Q: What does PBE give for a 2D sheet of AuInS2 (remark: doubtful)?
A: The N(E) within ~0.2 eV of E_F is 0.128 states/eV per atom.

Task: estimate the PBE result for NbMo2 (I4/mmm, no. 139).
Answer: N(E) within ~0.2 eV of E_F 0.485 states/eV per atom, average v_F 7.601 10⁵ m/s, Hill-averaged shear modulus G_H 98.74 GPa, VRH Young's modulus 259.1 GPa, C11 407.9 GPa and C12 141.9 GPa

Task: estimate the PBEsol result for NbWO4 (Cmmm).
Answer: N(E) within ~0.2 eV of E_F 0.483 states/eV per atom

Task: estimate the r2SCAN+D3(BJ)-ATM result for NaMoSO (R3m) (+2% biaxial strain in the (0001) plane).
Answer: N(E) within ~0.2 eV of E_F 0.419 states/eV per atom, average v_F 4.558 10⁵ m/s, strain energy per atom 7.174 meV per atom and average in-plane stress (σ_xx + σ_yy)/2 (tensile > 0) 4.104 GPa

Q: What does PBE give for antiperovskite Co3GaN (on the lattice of Cr3GaN)?
A: The N(E) within ~0.2 eV of E_F is 0.598 states/eV per atom, the spin polarisation of the electronic states near the Fermi level is -32.33 % and the maximum spin magnetic moment on a single atom is 0.875 μB.

Q: What does PBE give for ZrNb4C2N3 (R-3m, no. 166) (at 5 GPa)?
A: The N(E) within ~0.2 eV of E_F is 0.411 states/eV per atom.

Q: What does revPBE give for Ag3Cu3Sn2 (Pm, no. 6) (-1.5% biaxial strain in the (001) plane)?
A: The N(E) within ~0.2 eV of E_F is 0.296 states/eV per atom and the average in-plane stress (σ_xx + σ_yy)/2 (tensile > 0) is -1.984 GPa.

Q: What does WC give for Mg6AuAg (P4/mmm, no. 123) (on the lattice of Mg6AuCu)?
A: The N(E) within ~0.2 eV of E_F is 0.327 states/eV per atom.

Q: What does PBEsol give for FeGa (Pm-3m) (on the lattice of RuGa)?
A: The N(E) within ~0.2 eV of E_F is 1.392 states/eV per atom, the average v_F is 2.797 10⁵ m/s, the spin polarisation of the electronic states near the Fermi level is -57.76 % and the maximum spin magnetic moment on a single atom is 1.880 μB.

Q: What does revPBE give for half-Heusler MnAuSb (on the lattice of MnPtSb)?
A: The N(E) within ~0.2 eV of E_F is 0.430 states/eV per atom, the average v_F is 4.751 10⁵ m/s, the spin polarisation of the electronic states near the Fermi level is -38.67 % and the maximum spin magnetic moment on a single atom is 4.127 μB.
When unstrained MnAuSb (F-43m) is measured, the ordered moment is 4.2 μB (for Mn).

Q: What does WC give for B2 AgF (remark: doubtful)?
A: The N(E) within ~0.2 eV of E_F is 0.153 states/eV per atom.

Q: What does r2SCAN give for Ge3C (P2/m, no. 10) (+2.4% biaxial strain in the (001) plane, other dimensions held)?
A: The N(E) within ~0.2 eV of E_F is 0.136 states/eV per atom, the strain energy per atom is 13.10 meV per atom and the average in-plane stress (σ_xx + σ_yy)/2 (tensile > 0) is 4.684 GPa.

Q: What does WC give for A15-type V3Ge (remark: doubtful: the average over energy may be far from the value at the Fermi level itself, and can even change the other way)?
A: The N(E) within ~0.2 eV of E_F is 1.551 states/eV per atom.

Q: What does revPBE give for HfNb3N4 (R-3m, no. 166)?
A: The N(E) within ~0.2 eV of E_F is 0.397 states/eV per atom.

Q: What does vdW-DF-C09 give for LiIrGa2 (Fm-3m) (-1.5% biaxial strain in the (001) plane)?
A: The N(E) within ~0.2 eV of E_F is 0.394 states/eV per atom and the average v_F is 8.027 10⁵ m/s.

Task: estimate the r2SCAN result for WPtPd (Imm2, no. 44) (-3.6% biaxial strain in the (001) plane, other dimensions held).
Answer: N(E) within ~0.2 eV of E_F 0.492 states/eV per atom and average v_F 5.667 10⁵ m/s

Task: estimate the PBEsol+D3 result for AgGaOSe (Pm, no. 6).
Answer: N(E) within ~0.2 eV of E_F 0.182 states/eV per atom

Q: What does PBEsol give for AuAlO2 (P3m1, no. 156) (remark: doubtful)?
A: The N(E) within ~0.2 eV of E_F is 0.503 states/eV per atom.

Task: estimate the PBE+D3(BJ) result for TaZrS4 (P2/m).
Answer: N(E) within ~0.2 eV of E_F 0.353 states/eV per atom

Q: What does AM05 give for NiP (P63/mmc, no. 194) (on the lattice of NiAs)?
A: The N(E) within ~0.2 eV of E_F is 0.642 states/eV per atom, the average v_F is 4.612 10⁵ m/s and the maximum spin magnetic moment on a single atom is 0.000 μB.

Task: estimate the TPSS result for Co2NiAl3 (P-3m1, no. 164).
Answer: N(E) within ~0.2 eV of E_F 0.340 states/eV per atom, spin polarisation of the electronic states near the Fermi level 42.19 % and maximum spin magnetic moment on a single atom 0.610 μB

Task: estimate the PBE result for a sheet of TaSnS4.
Answer: N(E) within ~0.2 eV of E_F 0.430 states/eV per atom

Q: What does LDA give for TaWSe8 (P422, no. 89)?
A: The N(E) within ~0.2 eV of E_F is 0.295 states/eV per atom.

Task: estimate the PBE result for Ba2RuNbO6 (Fm-3m, no. 225).
Answer: N(E) within ~0.2 eV of E_F 0.344 states/eV per atom, spin polarisation of the electronic states near the Fermi level -86.76 % and maximum spin magnetic moment on a single atom 0.606 μB